Calculated properties

| compound | symmetry | system | experiment | method | atomic volume [A^3/atom] |
|---|---|---|---|---|---|
| Cu4Cd2SnSiS2Se6 | Cm | +2% uniaxial strain along [001] | - | r2SCAN meta-GGA | 22.8 |
| ZrTi2V6 | C2/m, No. 12 | at 15 GPa | - | r2SCAN meta-GGA | 13.8 |
| Co7Sn | Fm-3m, No. 225 | - | - | OFR2 | 11.5 |
| MgRh4ZnGa2 | I-4m2, No. 119 | - | - | r2SCAN meta-GGA | 13.7 |
| AuCuIn2Bi4 | P3m1, No. 156 | (0001) plane strained biaxially by -1% | - | DFT (PBEsol) | 26.6 |
| V5Cr3 | P4/mmm, No. 123 | - | - | mBEEF | 12.2 |
| K2NiF4-type Ba2ZrO4 | - | - | volume 17.16 Å³/atom (diffraction) | DFT (PBEsol) | 16.6 |
| HfTiMn3Ge4 | Fmm2, No. 42 | - | - | DFT (PBEsol) | 14.4 |